{"compound": "LaNd6BiO12", "space_group": "R-3", "method": "HSE06", "remark": "4f levels left out", "computed electronic band gap [eV]": 4.05}
{"compound": "Ba2Nd2Cd2H", "space_group": "I-4", "method": "PBEsol", "remark": "4f levels left out", "computed electronic band gap [eV]": 0.00}
{"compound": "CaN4", "space_group": "Cmmm", "method": "HSE06", "computed electronic band gap [eV]": 0.00}
{"compound": "perovskite barium stannate", "method": "HSE06", "computed electronic band gap [eV]": 2.51, "experimental value": "band gap 2.99 eV (cubic perovskite, single crystal, 297 K, indirect, optical transmission)"}
{"compound": "Ti6C5N2", "space_group": "P-3m1", "method": "r²SCAN+rVV10", "computed electronic band gap [eV]": 0.00}
{"compound": "Ti7Sn3O20", "space_group": "Cmmm", "method": "HSE06", "computed electronic band gap [eV]": 3.30}
{"compound": "ZnBeS2", "space_group": "Cm", "method": "HSE06", "computed electronic band gap [eV]": 4.08}
{"compound": "LiGe3P3", "space_group": "P4/m", "method": "HSE06", "computed electronic band gap [eV]": 1.76}
{"compound": "CaSnSe2", "space_group": "I41/amd", "method": "HSE06", "computed electronic band gap [eV]": 0.92}
{"compound": "BPH", "space_group": "P3m1", "method": "HSE06", "computed electronic band gap [eV]": 2.81}
{"compound": "In2Te2Se", "space_group": "R-3m", "method": "HSE06", "computed electronic band gap [eV]": 0.00}
{"compound": "Cu3MoAsSe3", "space_group": "R3m", "method": "DD-r²SCANH with spin-orbit coupling", "computed electronic band gap [eV]": 1.33}
{"compound": "Ca11Si4O19", "space_group": "Cm", "method": "r²SCAN", "computed electronic band gap [eV]": 3.93}
{"compound": "potassium tungstate (K2WO4)", "space_group": "C2/m", "method": "HSE06", "computed electronic band gap [eV]": 6.20}
{"compound": "LiCu5Mg3Zn4Al4Se16", "space_group": "P1", "method": "DD-r²SCANH with spin-orbit coupling", "computed electronic band gap [eV]": 2.23}
{"compound": "ordered Ti2OsIr2Ge0.75Si1.25", "space_group": "R3m", "method": "r²SCAN", "computed electronic band gap [eV]": 0.67}
{"compound": "ScNiAs", "space_group": "Pnma", "method": "r²SCANh", "computed electronic band gap [eV]": 0.00}
{"compound": "BeGaAlO4", "space_group": "R-3", "method": "HSE06", "computed electronic band gap [eV]": 5.74}
{"compound": "Ir3Sn12H", "space_group": "P1", "system": "non-spin-polarized", "method": "r²SCAN", "computed electronic band gap [eV]": 0.00}
{"compound": "AcGe2", "space_group": "P6/mmm", "method": "r²SCAN+rVV10", "computed electronic band gap [eV]": 0.00}
{"compound": "AmTe", "space_group": "Fm-3m", "method": "r²SCAN", "computed electronic band gap [eV]": 0.00}
{"compound": "Ba16InZr3O24", "space_group": "P1", "method": "r²SCAN0", "computed electronic band gap [eV]": 2.64}
{"compound": "Hf3Sn2O8", "space_group": "Pc", "method": "HSE06", "computed electronic band gap [eV]": 3.14}
{"compound": "BiAl(BO3)2", "space_group": "C2", "method": "DD-RSH-CAM with spin-orbit coupling", "computed electronic band gap [eV]": 6.91}
{"compound": "MnPt2Cu", "space_group": "P4/mmm", "method": "r²SCAN", "computed electronic band gap [eV]": 0.00}
{"compound": "ordered YMg0.5Cd1.5AsSe2", "space_group": "Pm", "method": "r²SCAN+rVV10", "computed electronic band gap [eV]": 0.51}
{"compound": "zirconium tetrachloride (ZrCl4)", "space_group": "P2/c", "method": "HSE06", "computed electronic band gap [eV]": 4.78}
{"compound": "LiCd2GaTe4", "space_group": "I-4", "method": "HSE06", "computed electronic band gap [eV]": 1.86}
{"compound": "zinc metavanadate (ZnV2O6)", "space_group": "C2/c", "method": "r²SCAN+U", "computed electronic band gap [eV]": 3.02, "experimental value": "ZnV2O6 (C2/m): band gap 2.09 eV (powder, diffuse reflectance)"}
{"compound": "ordered In0.5Ga0.5O2H", "space_group": "P2_1/m", "method": "HSE06+D3", "computed electronic band gap [eV]": 4.47}
{"compound": "Ba6Ti3Te2O18", "space_group": "R-3m", "method": "HSE06", "computed electronic band gap [eV]": 3.38}
{"compound": "ordered Ba6Ga1.5Al0.5TeO12", "space_group": "Cmmm", "method": "HSE06", "computed electronic band gap [eV]": 3.67}